First-principles data

Ti3ZrO8 (P2/m, no. 10) (+1.5% biaxial strain in the (100) plane) was studied in DFT-PBE, where its unit-cell parameter a equals 4.614 Å, its unit-cell edge length b equals 3.102 Å, its lattice constant c equals 9.557 Å, its mass density equals 4.405 g/cm3, its mean nearest-neighbor separation equals 1.993 Å and its minimum first-shell distance around O equals 1.977 Å.
NbO2 (R3m, no. 160) (at 8 GPa) was studied in PBE+D3(BJ), where its unit-cell parameter a equals 2.937 Å, its lattice constant c equals 13.43 Å, its mass density equals 6.202 g/cm3, its mean nearest-neighbor separation equals 2.059 Å and its average nearest-neighbor distance at the 3-coordinate O site equals 2.060 Å. When NbO2 (tetragonal, I41/a) at ambient pressure is measured, the density is 5.951 g/cm³ (298 K, X-ray density).
Within DFT-PBEsol, GeSi3O8 (C2, no. 5) (-1.5% biaxial strain in the (001) plane) is found to have a unit-cell parameter a of 7.001 Å, a unit-cell edge length b of 6.997 Å, a lattice constant c of 6.996 Å, a mass density of 2.761 g/cm3, a mean nearest-neighbor separation of 1.634 Å and a minimum first-shell distance around O of 1.620 Å.
HfZr3N4 (P-6m2) (-2.25% biaxial strain in the (0001) plane) was studied in DFT-PBEsol, where its unit-cell parameter a equals 3.083 Å, its lattice constant c equals 10.99 Å, its mass density equals 9.332 g/cm3, its mean nearest-neighbor separation equals 2.242 Å, its minimum first-shell distance around Hf equals 2.229 Å and its longest Hf bond length in the first coordination shell equals 2.229 Å.
Within PBE+D3(BJ), Pt3S2Se4 (P3m1, no. 156) is found to have a unit-cell parameter a of 3.709 Å, a lattice constant c of 14.26 Å, a mass density of 9.436 g/cm3, a mean nearest-neighbor separation of 2.477 Å, a minimum first-shell distance around Se of 2.501 Å and a longest Se bond length in the first coordination shell of 2.512 Å.
MnSrSi2 (I4/mmm, no. 139) (at 4 GPa) was studied in DFT-PBE, where its unit-cell parameter a equals 3.751 Å, its lattice constant c equals 22.80 Å, its mass density equals 4.114 g/cm3, its mean nearest-neighbor separation equals 2.611 Å, its minimum first-shell distance around Sr equals 3.140 Å and its longest Sr bond length in the first coordination shell equals 3.751 Å.
NbSi6C7 (R3m, no. 160) (-1% biaxial strain in the (0001) plane) was studied in DFT-r2SCAN, where its unit-cell parameter a equals 3.082 Å, its lattice constant c equals 54.65 Å, its mass density equals 3.828 g/cm3, its mean nearest-neighbor separation equals 1.893 Å, its minimum first-shell distance around Si equals 1.877 Å and its longest Si bond length in the first coordination shell equals 1.907 Å.
Within DFT-PBE, AlGa3Eu (I4mm, no. 107) (+2.4% uniaxial strain along [001]) is found to have a unit-cell parameter a of 4.400 Å, a lattice constant c of 10.90 Å, a mass density of 6.108 g/cm3, a mean nearest-neighbor separation of 2.729 Å, a minimum first-shell distance around Al of 2.532 Å and a longest Al bond length in the first coordination shell of 2.627 Å.
ScGe2SbSe5 (P3m1, no. 156) (-1.5% biaxial strain in the (0001) plane) was studied in rev-vdW-DF2, where its unit-cell parameter a equals 3.901 Å, its lattice constant c equals 16.16 Å, its mass density equals 5.509 g/cm3, its mean nearest-neighbor separation equals 2.728 Å, its minimum first-shell distance around Sb equals 2.759 Å and its longest Sb bond length in the first coordination shell equals 3.057 Å.
Within DFT-PBEsol, 4H-SiC is found to have a unit-cell parameter a of 3.076 Å, a lattice constant c of 10.07 Å, a mass density of 3.227 g/cm3, a mean nearest-neighbor separation of 1.883 Å, a minimum first-shell distance around Si of 1.882 Å and a longest Si bond length in the first coordination shell of 1.893 Å. Measurements on it find a = 3.081, c = 10.085 Å (4H) and a density of 3.2 g/cm³ (4-layer polytype, ceramic, sintered, mixed 4H/6H, powder with 1.69 wt% O).
Within DFT-PBEsol, Zn3CdSeTe3 (P3m1, no. 156) (at 1.5 GPa) is found to have a unit-cell parameter a of 4.230 Å, a lattice constant c of 14.04 Å, a mass density of 5.882 g/cm3, a mean nearest-neighbor separation of 2.579 Å, a minimum first-shell distance around Te of 2.591 Å and a longest Te bond length in the first coordination shell of 2.723 Å.
Within DFT-r2SCAN, a two-dimensional crystal of Ti2Hf2S4TeSe3 (-1.5% uniaxial strain along a shortest lattice vector) is found to have a unit-cell parameter a of 7.154 Å, a unit-cell edge length b of 12.60 Å, a mean nearest-neighbor separation of 2.509 Å, a thickness d from the bottommost to the topmost atom of 3.419 Å, a minimum first-shell distance around Ti of 2.423 Å and a longest Ti bond length in the first coordination shell of 2.827 Å.
AlCuMo3Nb3 (R3, no. 146) was studied in DFT-PBEsol, where its unit-cell parameter a equals 7.069 Å, its lattice constant c equals 8.631 Å, its mass density equals 8.763 g/cm3, its mean nearest-neighbor separation equals 2.554 Å, its minimum first-shell distance around Mo equals 2.485 Å and its longest Mo bond length in the first coordination shell equals 3.106 Å.
Within DFT-PBEsol, Mn2NdSi2 (I4/mmm, no. 139) (+1% uniaxial strain along [001]) is found to have a unit-cell parameter a of 3.862 Å, a lattice constant c of 10.56 Å, a mass density of 6.545 g/cm3, a mean nearest-neighbor separation of 2.483 Å, a minimum first-shell distance around Mn of 2.347 Å and a longest Mn bond length in the first coordination shell of 2.347 Å. In the lab, unstrained Mn2NdSi2 (I4/mmm) shows a = 4.003, c = 10.716 Å (diffraction).
NbHfCaLiO6 (F-43m, no. 216) was studied in DFT-PBEsol, where its unit-cell parameter a equals 7.992 Å, its mass density equals 5.392 g/cm3 and its mean nearest-neighbor separation equals 2.142 Å.
Mo2W2Se7Te (Pm, no. 6) (-2% biaxial strain in the (001) plane) was studied in PBE+D3(BJ), where its unit-cell parameter a equals 5.607 Å, its unit-cell edge length b equals 3.241 Å, its lattice constant c equals 13.03 Å, its mass density equals 8.695 g/cm3, its mean nearest-neighbor separation equals 2.536 Å and its minimum first-shell distance around Mo equals 2.516 Å.
Within DFT-PBE, Ga2AsBi (P3m1, no. 156) (+2% uniaxial strain along [1-100]) is found to have a unit-cell parameter a of 4.359 Å, a lattice constant c of 7.092 Å, a mass density of 6.110 g/cm3, a mean nearest-neighbor separation of 2.585 Å, a minimum first-shell distance around Ga of 2.518 Å and a longest Ga bond length in the first coordination shell of 2.785 Å.
Within DFT-r2SCAN, Ti4HfC2N3 (R3m, no. 160) (-1% biaxial strain in the (0001) plane) is found to have a unit-cell parameter a of 3.046 Å, a lattice constant c of 37.66 Å, a mass density of 7.175 g/cm3, a mean nearest-neighbor separation of 2.142 Å, a minimum first-shell distance around Ti of 2.118 Å and a longest Ti bond length in the first coordination shell of 2.180 Å.
Within DFT-r2SCAN, AlLaO3 (Imma, no. 74) (+2.4% biaxial strain in the (001) plane) is found to have a unit-cell parameter a of 5.484 Å, a unit-cell edge length b of 7.747 Å, a lattice constant c of 5.307 Å, a mass density of 6.301 g/cm3, a mean nearest-neighbor separation of 2.032 Å and a minimum first-shell distance around O of 1.915 Å. Experiment gives unstrained AlLaO3 (rhombohedral perovskite, R-3c) a density of 6.51 g/cm³.
HgGeF6 (P4/mmm, no. 123) was studied in r2SCAN+D3(BJ), where its unit-cell parameter a equals 4.097 Å, its lattice constant c equals 8.790 Å, its mass density equals 4.357 g/cm3 and its mean nearest-neighbor separation equals 1.927 Å.
Ga2AgCuSe4 (I-4, no. 82) was studied in DFT-r2SCAN, where its unit-cell parameter a equals 5.785 Å, its lattice constant c equals 11.15 Å, its mass density equals 5.578 g/cm3 and its mean nearest-neighbor separation equals 2.451 Å.
Within DFT-r2SCAN, Bi2Mg2Ca (P-3m1, no. 164) is found to have a unit-cell parameter a of 4.745 Å, a lattice constant c of 7.706 Å, a mass density of 5.600 g/cm3 and a mean nearest-neighbor separation of 2.995 Å. Measurements on it find a = 4.733, c = 7.678 Å (CaAl2Si2 type, trigonal, 300 K, neutron powder diffraction) and a density of 5.8 g/cm³ (Al2CaSi2 type, direct density measurement).
Within PBE+U, K2Mn3HfF12 (R-3m) is found to have a unit-cell parameter a of 7.612 Å and a lattice constant c of 20.05 Å.
Lu (P63/mmc, no. 194) was studied in DFT-PBEsol, where its unit-cell parameter a equals 3.448 Å, its lattice constant c equals 5.346 Å, its mass density equals 10.56 g/cm3 and its mean nearest-neighbor separation equals 3.333 Å. In the lab, it shows a = 3.505, c = 5.549 Å (α, hP2, 298 K) and a density of 9.84 g/cm³ (hexagonal, 298 K).
Ta5WC6 (Cmmm) (-1% uniaxial strain along [001]) was studied in DFT-PBE, where its unit-cell parameter a equals 4.460 Å, its unit-cell edge length b equals 13.41 Å, its lattice constant c equals 4.413 Å, its mass density equals 14.60 g/cm3, its mean nearest-neighbor separation equals 2.206 Å and its minimum first-shell distance around W equals 2.206 Å.
Ti2ZrPb3O9 (Pmm2, no. 25) (+1% biaxial strain in the (001) plane) was studied in DFT-r2SCAN, where its unit-cell parameter a equals 4.022 Å, its unit-cell edge length b equals 11.96 Å, its lattice constant c equals 4.236 Å, its mass density equals 7.764 g/cm3, its mean nearest-neighbor separation equals 2.030 Å and its minimum first-shell distance around O equals 1.764 Å.
Within DFT-PBE, CoNiO2 (P2/m) (+1.6% biaxial strain in the (100) plane) is found to have a unit-cell parameter a of 2.984 Å, a unit-cell edge length b of 2.942 Å, a lattice constant c of 4.321 Å, a mass density of 6.550 g/cm3, a mean nearest-neighbor separation of 2.095 Å and a minimum first-shell distance around Co of 2.095 Å.
Within DFT-PBE, Hf5CN4 (R-3m) (-2.4% biaxial strain in the (0001) plane) is found to have a unit-cell parameter a of 3.147 Å, a lattice constant c of 40.22 Å, a mass density of 13.87 g/cm3, a mean nearest-neighbor separation of 2.247 Å, a minimum first-shell distance around Hf of 2.244 Å and a longest Hf bond length in the first coordination shell of 2.295 Å.
SrNa4Te2F2 (P4/mmm, no. 123) was studied in PBE+D3(BJ), where its unit-cell parameter a equals 4.560 Å, its lattice constant c equals 12.86 Å, its mass density equals 2.935 g/cm3 and its mean nearest-neighbor separation equals 2.618 Å.
MoTiSi2 (Pmm2, no. 25) (-0.75% biaxial strain in the (001) plane) was studied in DFT-r2SCAN, where its unit-cell parameter a equals 3.093 Å, its unit-cell edge length b equals 3.973 Å, its lattice constant c equals 4.695 Å, its mass density equals 5.756 g/cm3, its mean nearest-neighbor separation equals 2.598 Å and its minimum first-shell distance around Mo equals 2.594 Å.
Within r2SCAN+rVV10, Cr2OSI2 (Pmm2, no. 25) (at 1 GPa) is found to have a unit-cell parameter a of 3.545 Å, a unit-cell edge length b of 4.402 Å, a lattice constant c of 8.650 Å, a mass density of 4.993 g/cm3, a mean nearest-neighbor separation of 2.359 Å and a minimum first-shell distance around Cr of 2.154 Å.
Within DFT-r2SCAN, TiZr3O6Se2 (Pm, no. 6) (at 3 GPa) is found to have a unit-cell parameter a of 5.759 Å, a unit-cell edge length b of 3.508 Å, a lattice constant c of 8.745 Å, a mass density of 5.412 g/cm3, a mean nearest-neighbor separation of 2.098 Å and a minimum first-shell distance around Ti of 1.898 Å.